formula, space group, experiment, method, mean atomic volume [Å3/atom]
TaW3B4, Imm2, -, r2SCAN, 11
tetragonal Fe₃Mg₂Si₃N₈, "P4̄, no. 81", -, r2SCAN, 11
α-Ga2O3, R-3c, "Ga2O3 (C2/m): volume = 10.44 Å³/atom (273 K, diffraction)", HSE06, 10
monoclinic Si₅As₂, "C2/m, no. 12", -, r2SCAN, 22